Computed values

Within HSE, V2CrFe in C2 is found to have a volume per atom of 11.7 Å³ per atom.

orthorhombic SrEuPt2Ge6 in Amm2 was studied in HISS, where its calculated band gap equals 0.00 eV.

3R-MoTe2 in R3m (+1.5% isotropic strain within the (0001) plane) was studied in GW (G0W0@r2SCAN), where its calculated lowest direct bandgap equals 1.283 eV. As measured, unstrained MoTe2 (P63/mmc) has a smallest direct gap of 1.06 eV (spectroscopic ellipsometry).

monoclinic ordered Sc2S0.5Se2.5 in C2/m was studied in GGA-PBEsol (remark: without LO-TO splitting), where its highest phonon wavenumber at q = 0 (without LO–TO splitting) equals 309 cm⁻¹.

Within PET-OMat-S (machine-learned potential), Ga3P2As in I-4m2 (-3% biaxial strain in the (001) plane) (remark: without LO-TO splitting) is found to have a highest phonon wavenumber at q = 0 (without LO–TO splitting) of 370 cm⁻¹.

Within GGA-PBEsol, YZn2 in P-62m is found to have an elastic modulus C33 of 114.4 GPa, an elastic modulus C44 of 50.49 GPa, a ν_VRH of 0.302, a polycrystalline longitudinal sound velocity of 4.344 km/s, a speed of sound (shear waves, polycrystal) of 2.316 km/s and a Debye temperature derived from elastic moduli of 288.9 K.

Within MS-B86bl, tetragonal Ag2BC2 in I4/mmm is found to have a calculated band gap of 0.00 eV.

monoclinic Mg3Nb2O8 in C2/m was studied in GGA-PBEsol (remark: without LO-TO splitting), where its highest phonon wavenumber at q = 0 (without LO–TO splitting) equals 841 cm⁻¹.

Within GGA-PBEsol, trigonal KInW2O8 in P-3m1 is found to have a VRH shear modulus G of 16.11 GPa, a modulus of elasticity (Hill average) of 41.33 GPa, an elastic modulus C11 of 82.73 GPa, an elastic modulus C12 of 39.31 GPa, an elastic modulus C13 of 13.37 GPa and an elastic modulus C33 of 31.91 GPa.

trigonal HfTi2C3 in P-3m1 (at a pressure of 15 GPa) was studied in optPBE-vdW, where its N(E) within ~0.4 eV of E_F equals 0.134 states/eV per atom.

Within PET-OMat-S (machine-learned potential), monoclinic CoPtAl2 in P21 is found to have a VRH shear modulus G of 71.42 GPa, a modulus of elasticity (Hill average) of 187.3 GPa, a highest zone-center phonon frequency of the computed cell of 380.0 cm⁻¹, a ΔH_mix relative to PtAl (P213) and CoAl (P213) of 5.212 meV atom⁻¹, a ν_VRH of 0.311 and a polycrystalline longitudinal sound velocity of 5.258 km/s.

MgYCu2 in P4/mmm was studied in GGA-PBEsol, where its K_0 equals 72 GPa.